First-principles data

C15 UAl₂
functional: r²SCAN
maximum local moment m_max: 2.43 μ_B
net magnetization: 0.00 T
modulus of the electron spin polarization P(EF): 0.0 %
energy of the lowest non-ferromagnetic order relative to the ferromagnetic state: -185 meV per magnetic atom

monoclinic CuRe₂O₈ (#12)
functional: r2SCAN+rVV10
maximum local moment m_max: 0.72 μ_B
net magnetization: 0.00 T
energy of the lowest non-ferromagnetic order relative to the ferromagnetic state: -1 meV per magnetic atom
expt.: saturation moment per atom = 0.09091 μB (powder, 2 K, VSM M-H curve to 9 T)

hexagonal Eu₂IF₃ (#194)
functional: r2SCAN+rVV10
maximum local moment m_max: 6.74 μ_B
net magnetization: 1.40 T
energy of the lowest non-ferromagnetic order relative to the ferromagnetic state: 1 meV per magnetic atom

cubic BaReO₃ (#221)
functional: r²SCAN
maximum local moment m_max: 1.18 μ_B
net magnetization: 0.00 T
energy of the lowest non-ferromagnetic order relative to the ferromagnetic state: -406.1 meV per magnetic atom